Computed values

wurtzite gallium(III) nitride by PBEsol+D4 (remark: without LO-TO splitting) → highest zone-center phonon frequency 694 cm-1; vs lab value: highest zone-centre phonon = 692 cm⁻¹ (300 K, inelastic x-ray scattering)
HgCdSTe (R3m) by Stillinger-Weber (force field) → lowest optical phonon at the zone centre (negative if imaginary) 34.46 cm⁻¹
YLaCa2 (P4mm, #99) by r2SCAN → resistivity times mean free path, ρλ (in the basal plane) 23.76 10⁻¹⁶ Ω m², resistivity times mean free path, ρλ (along c) 32.49 10⁻¹⁶ Ω m²
ordered Cd0.6Zn0.4Te (I-4m2, #119) by PBEsol → hole mass (harmonic mean over directions) 0.154 m_e, shear modulus (Hill average) 17.14 GPa, Young's modulus (Hill average) 45.57 GPa, elastic constant C11 71.45 GPa, elastic constant C12 24.10 GPa
Zn3Mg2S4Se (Imm2, #44) by WC → theoretical band gap 2.2 eV
PbSnBa2O6 (R3, #146) by r2SCAN → formation energy -2.1 eV/atom
AgNCO (P21/m, #11), +2% biaxial strain in the (001) plane by rVV10 → lowest optical phonon at the zone centre (negative if imaginary) 39.30 cm⁻¹
GaBiO3 (Pcca, #54), -1.2% uniaxial strain along [001] by r2SCAN → static dielectric constant 27
Ca3AsIBr2 (P4/mmm) by r2SCAN+D3(BJ)+SOC → volume 31 Å³/atom
PbAg2SrCl6 (R-3, #148), at 4.5 GPa by SCAN+rVV10 → theoretical band gap 3.4 eV
Mg2SiO4 (magnesium orthosilicate) (I-42d, #122), at 6 GPa by r2SCAN (remark: without LO-TO splitting) → highest zone-center phonon frequency 982 cm-1; vs lab value: Mg2SiO4 (Fd-3m) at ambient pressure: highest zone-centre phonon = 834 cm⁻¹ (Raman)
CdZnSi2P4 (I-4) by r2SCAN → theoretical smallest direct gap 1.714 eV